Calculated properties

Calculations on WAs2 [C2/m] (+0.5% biaxial strain in the (001) plane) with MS-B86bl yield a volume of 16.9 Å³ per atom.

With PBEsol, we obtain for InAlGaAs2Sb [Cm] a volume of 26.6 Å³ per atom.

Calculations on tetragonal Cu2InBSe4 [I-4] with r²SCAN yield a volume of 20.6 Å³ per atom.

Calculations on Sc4SbTe4 [C2/m] (-1% uniaxial strain along [001]) with LDA yield a volume of 25.6 Å³ per atom.

With rev-vdW-DF2, we obtain for orthorhombic YLuO3 [Pnma] a volume of 13.5 Å³ per atom.

Calculations on trigonal Hf3S3Se2Te [P3m1] ((0001) in-plane biaxial strain of +0.75%) with r2SCAN+D3(BJ)-ATM yield a volume of 25.1 Å³ per atom.

With PBEsol, we obtain for cubic TiIrRhCu [F-43m] a volume of 13.5 Å³ per atom.

With r²SCAN, we obtain for tetragonal Pd2PtAl [P4/mmm] a volume of 14.5 Å³ per atom.

With HSE06, we obtain for monoclinic ordered CdS0.5Se0.5 [Cm] a volume of 27.2 Å³ per atom.

With LDA, we obtain for trigonal Ge5SnS5Te [P3m1] ((0001) in-plane biaxial strain of -2.4%) a volume of 21.3 Å³ per atom.

Calculations on tetragonal Ca4BiS2I [I4/mmm] with PET-OMAD-S (machine-learned potential) yield a volume of 27.8 Å³ per atom.

Calculations on Ti2Ni [I4/mmm] with r²SCAN yield a volume of 14.4 Å³ per atom. Experimentally, Ti2Ni (Fd-3m) has a volume of 14.94 Å³/atom (diffraction).